First-principles data

Calculations on HfTe2 in Pa-3 with LDA yield a volume of 28 Å3/atom.

Calculations on CaF2-type CoSi2 with PBEsol yield a volume of 12 Å3/atom. Measurements on CoSi2 (Fm-3m) find a volume of 12.87 Å³/atom (diffraction).

Calculations on B1 ZrN with LDA yield a volume of 11 Å3/atom. Experimentally, ZrN (Fm-3m) has a volume of 11.99 Å³/atom (diffraction).

Calculations on LiMnRhO4 in Imma (ε_[100] = -1%, uniaxial) with PET-OMat-S (machine-learned potential) yield a volume of 11 Å3/atom.

With PBEsol, we obtain for K2CuLaCl6 in Fm-3m (at 2 GPa) a volume of 27 Å3/atom.

With PBE, we obtain for Ta in Im-3m a volume of 18 Å3/atom. In experiments on it, the volume is 18.06 Å³/atom (diffraction).

With PBEsol, we obtain for GeSiO4 in Pmn21 a volume of 9 Å3/atom.

With PBE, we obtain for Hg in P6/mmm (ε_[0001] = -1.6%, uniaxial) a volume of 29 Å3/atom. Experiment gives unstrained Hg (P21/c) a volume of 45.13 Å³/atom (diffraction).

With PET-OMAD-S+D3(BJ) (machine-learned potential), we obtain for PbSi5C6 in Cm a volume of 11 Å3/atom.

Calculations on ZnSiN2 in P-6m2 with PBE+D3(BJ) yield a volume of 12 Å3/atom.

With PBEsol, we obtain for Pd2GeSi in P21/m a volume of 15 Å3/atom.

With PET-OMAD-S (machine-learned potential), we obtain for WReO6 in P4/mmm (+1% uniaxial strain along [001]) a volume of 14 Å3/atom.

With PBE, we obtain for ordered Ga0.5Al0.5Sb in Cm (+2% isotropic strain within the (001) plane) a volume of 24 Å3/atom.

Calculations on InGaO3 in R-3 (-1.6% biaxial strain in the (0001) plane) with MACE-MPA-0 (machine-learned potential) yield a volume of 11 Å3/atom. In experiments on unstrained InGaO3 (P63/mmc), the volume is 11.42 Å³/atom (diffraction).

Calculations on HfIn in Pm-3m with CHGNet 0.3.0 (machine-learned potential) yield a volume of 22 Å3/atom.

With LDA, we obtain for BaSe3 in P-421m (ε_[100] = -1.5%, uniaxial) a volume of 26 Å3/atom. As measured, unstrained BaSe3 (P-421m) has a volume of 28.15 Å³/atom (diffraction).